Simulation summary

Pd3TeS3Se2 (P3m1), on the lattice of Pt3TeS3Se2 / HSE06+D3(BJ) / mean density of states in a window of roughly ±0.2 eV centred on EF: 0.262 states/eV per atom
trigonal Co2P2Zr (P-3m1, No. 164), +3% uniaxial strain along [11-20] / DFT (r2SCAN) / mean density of states in a window of roughly ±0.2 eV centred on EF: 0.803 states/eV per atom / strain-induced change in total energy: 7.812 meV atom⁻¹ / σ_uniaxial (tensile > 0): 6.113 GPa
cubic AlIr2Ti (Fm-3m, No. 225) / AM05+SOC / mean density of states in a window of roughly ±0.2 eV centred on EF: 1.065 states/eV per atom
cubic CuLaMg2 (F-43m, No. 216) / rMGGAC / mean density of states in a window of roughly ±0.2 eV centred on EF: 0.460 states/eV per atom / average vF: 3.409 10⁵ m/s
orthorhombic CTi6 (Cmmm, No. 65), on the lattice of Ti6O / WC / mean density of states in a window of roughly ±0.2 eV centred on EF: 0.819 states/eV per atom
tetragonal ordered Mg0.5Cd0.5PtIn (P-4m2, No. 115), +2% biaxial strain in the (001) plane, other dimensions held / rMS-RPBEl / mean density of states in a window of roughly ±0.2 eV centred on EF: 0.422 states/eV per atom
orthorhombic Si2Te (Cmcm, No. 63) / r2SCAN+rVV10 / mean density of states in a window of roughly ±0.2 eV centred on EF: 0.087 states/eV per atom
cubic AgPd (Pm-3m, No. 221) / rSCAN (remark: doubtful: the average over energy may be far from the value at the Fermi level itself, and can even change the other way) / mean density of states in a window of roughly ±0.2 eV centred on EF: 0.451 states/eV per atom
orthorhombic AsCa2Sb2 (Immm, No. 71) / optB86b-vdW / mean density of states in a window of roughly ±0.2 eV centred on EF: 0.278 states/eV per atom
orthorhombic Cu2GeTe3 (Imm2, No. 44), +1% biaxial strain in the (010) plane / r2SCAN+SOC / mean density of states in a window of roughly ±0.2 eV centred on EF: 0.157 states/eV per atom / strain-induced change in total energy: 1.752 meV atom⁻¹ / mean in-plane stress σ∥ (positive = tensile): 1.026 GPa
rhombohedral Se3Si2 (R-3m, No. 166) / r2SCAN+rVV10 / mean density of states in a window of roughly ±0.2 eV centred on EF: 0.272 states/eV per atom
V6CuAu (Pm-3) / hybrid DFT (HSE06) (remark: doubtful) / mean density of states in a window of roughly ±0.2 eV centred on EF: 0.520 states/eV per atom
cubic MoRuTiV (F-43m, No. 216), on the lattice of TiVMoCo / M06-SX / mean density of states in a window of roughly ±0.2 eV centred on EF: 0.543 states/eV per atom / average vF: 6.108 10⁵ m/s
tetragonal Ag8Cr (I4/mmm, No. 139) / PBEsol+SOC / mean density of states in a window of roughly ±0.2 eV centred on EF: 0.304 states/eV per atom / maximum local spin moment: 3.754 μB / largest single-atom μ_orb (magnitude): 0.025 μB
Pd3S2 (R32) / DFT-PBEsol / mean density of states in a window of roughly ±0.2 eV centred on EF: 0.343 states/eV per atom / intraband plasma frequency ωp (isotropic average): 3.156 eV / Drude plasma frequency for light polarized in the basal plane: 3.093 eV / ωp ∥ c: 3.277 eV / mean ρ0 × λ over crystal directions: 22.98 10⁻¹⁶ Ω m² / resistivity–mean free path product in the basal plane: 23.41 10⁻¹⁶ Ω m²
YMgLa2 (Fm-3m), on the lattice of CaMgLa2 / hybrid DFT (HSE06) / mean density of states in a window of roughly ±0.2 eV centred on EF: 1.046 states/eV per atom / average vF: 3.638 10⁵ m/s
Mg2Si (P4/nmm) / vdW-DF3-opt2 / mean density of states in a window of roughly ±0.2 eV centred on EF: 0.291 states/eV per atom
cubic Co4GaY (F-43m, No. 216) / LDA (VWN) / mean density of states in a window of roughly ±0.2 eV centred on EF: 1.509 states/eV per atom / spin polarization P close to the Fermi level: -61.04 % / maximum local spin moment: 1.138 μB [experiment: Co4GaY (alloy, P6/mmm): ordered moment = 1.6 μB (for Co, 2 K, powder neutron diffraction)]
orthorhombic CrPt4V (Pmmm, No. 47), +3% uniaxial strain along [010] / AM05 / mean density of states in a window of roughly ±0.2 eV centred on EF: 0.860 states/eV per atom / spin polarization P close to the Fermi level: 12.92 % / maximum local spin moment: 1.606 μB
monoclinic CuNb2 (P21/m, No. 11) / OFR2 / mean density of states in a window of roughly ±0.2 eV centred on EF: 0.825 states/eV per atom
B2 CuPd (Pm-3m, No. 221) / vdW-DF-cx / mean density of states in a window of roughly ±0.2 eV centred on EF: 0.912 states/eV per atom / average vF: 3.231 10⁵ m/s
monoclinic Ge3SiTiV (C2, No. 5) / rev-vdW-DF2 / mean density of states in a window of roughly ±0.2 eV centred on EF: 0.412 states/eV per atom
trigonal AlMgSn2Y (P3m1, No. 156), on the lattice of MgYAlGe2 / WC / mean density of states in a window of roughly ±0.2 eV centred on EF: 0.193 states/eV per atom
hexagonal Ge2Hf6Ni (P-62m, No. 189), +1% uniaxial strain along [0001] / DFT (LDA) / mean density of states in a window of roughly ±0.2 eV centred on EF: 0.951 states/eV per atom / strain-induced change in total energy: 0.878 meV atom⁻¹ / σ_uniaxial (tensile > 0): 0.947 GPa
tetragonal Ag2CdTe4V (I-42m, No. 121) / N12 / mean density of states in a window of roughly ±0.2 eV centred on EF: 0.392 states/eV per atom / spin polarization P close to the Fermi level: 97.40 % / maximum local spin moment: 1.095 μB
orthorhombic CCuLa2 (Immm, No. 71), on the lattice of La2RuC / mBEEF / mean density of states in a window of roughly ±0.2 eV centred on EF: 0.702 states/eV per atom / average vF: 3.394 10⁵ m/s
A15 IrV3 / hybrid DFT (HSE06) / mean density of states in a window of roughly ±0.2 eV centred on EF: 0.341 states/eV per atom
beta-ZrSi (Cmcm) / HISS / mean density of states in a window of roughly ±0.2 eV centred on EF: 0.204 states/eV per atom
D022 VPd3 (I4/mmm) / vdW-DF2 / mean density of states in a window of roughly ±0.2 eV centred on EF: 0.958 states/eV per atom / average vF: 2.747 10⁵ m/s / spin polarization P close to the Fermi level: 45.92 % / maximum local spin moment: 0.928 μB
HfZr2Al (P4/mmm) / MS2 / mean density of states in a window of roughly ±0.2 eV centred on EF: 0.758 states/eV per atom
trigonal S2Se3TeTi3 (P3m1, No. 156) / MS-PBEl / mean density of states in a window of roughly ±0.2 eV centred on EF: 0.287 states/eV per atom
hexagonal GeN2PV4 (P-6m2, No. 187) / WC / mean density of states in a window of roughly ±0.2 eV centred on EF: 0.688 states/eV per atom